First-principles data

r2SCAN+rVV10 gives demicheleite-(Br) (BiSBr) an average volume per atom of 27.4 Å³/atom. In the lab, it shows a volume of 26.00 Å³/atom (diffraction).
rev-vdW-DF2 gives FrSbO3 [R-3] a ΔEf of -1.59 eV atom⁻¹.
r²SCAN gives Cd2(SO4)(OH)2 [C2/c] a ΔEf of -1.40 eV atom⁻¹.
PBE (five facets) gives PdIn (B2) at indium richness 0.15 a share of the leading facets of 85.9 %.
r²SCAN predicts that KAc2Te3 [P-3m1] has a net magnetization of 0.00 μB/atom.
r2SCAN+rVV10 predicts that the LiAgO2(001) surface [P21/c] (remark: may be polar) has an E_surf of 1.51 J m-2.
GGA-PBE gives BaPb3 [Pm-3m] a net magnetization of 0.00 μB/atom.
r²SCAN gives Rh2S3 [Pbcn] a theoretical band gap of 0.46 eV. When it is measured, the band gap is 0.8 eV (300 K, thermal activation).